BiPOS2 (P4/nmm), at 3 GPa by DFT (LDA) => V/N 16.9 Å³/atom
RuOCl2 (Immm), at 6 GPa by vdW-DF2 => V/N 17.6 Å³/atom
SnTe2 (Pa-3), +1.5% biaxial strain in the (111) plane by PET-OMat-S (machine-learned potential) => V/N 37.4 Å³/atom
MgMnRh2 (Fm-3m) by DFT (PBEsol) (remark: not the ground state) => V/N 13.8 Å³/atom
C2H8BrN (C2/m) by rVV10 => V/N 9.8 Å³/atom
pyrite-type CoPS by PET-OMAD-S (machine-learned potential) => V/N 12.7 Å³/atom
W2V2STe7 (P3m1), -2% biaxial strain in the (0001) plane by r²SCAN+rVV10 => V/N 24.1 Å³/atom
TiNb2PtCu6 (P4mm) by DFT (PBEsol) => V/N 13.4 Å³/atom
Ag2HgSnS2Se2 (P1) by DFT (PBEsol) => V/N 25.6 Å³/atom
SiAs2O7 (P63/m) by DFT (r2SCAN) => V/N 12.9 Å³/atom
Ni2Au2Sn3 (Amm2) by DFT (PBEsol) => V/N 18.6 Å³/atom
TiZnAu (I4mm) by DFT (r2SCAN) => V/N 16.1 Å³/atom
TiVN2 (C2/m), -0.75% uniaxial strain along [001] by DFT (r2SCAN) => V/N 9.1 Å³/atom
Hg3Zn2S5 (R3m) by DFT (r2SCAN) => V/N 23.4 Å³/atom
Ca2Ni2O5 (P4/mmm) by DFT (LDA) => V/N 10.6 Å³/atom
MgCdRh8Zn4Ge2 (I4/mmm) by DFT (r2SCAN) => V/N 13.9 Å³/atom
Ba5SrLa2In8 (I4/mmm) by PET-MAD-S 1.6 (machine-learned potential) => V/N 35.9 Å³/atom
TiIrCuIn (F-43m), -0.8% biaxial strain in the (111) plane by DFT (r2SCAN) => V/N 15.4 Å³/atom
Sr2La2NiW2O12 (R-3m), at 20 GPa by SevenNet-0 (machine-learned potential) => V/N 11.5 Å³/atom
B2 PdAl (Pm-3m), +0.5% uniaxial strain along [111] by HISS => V/N 14.2 Å³/atom
γ-MnS (P63mc), at 1.5 GPa by mBEEF (remark: not the ground state) => V/N 22.1 Å³/atom; vs experiment: MnS (F-43m) at ambient pressure: volume = 21.95 Å³/atom (diffraction)
AuAlTi2O6 (P4/mmm), at 12 GPa by DFT (r2SCAN) => V/N 10.4 Å³/atom
Ti2TaIr (Ama2) by BEEF-vdW => V/N 16.2 Å³/atom
InAlB2N4 (P3m1) by DFT (r2SCAN) => V/N 9.3 Å³/atom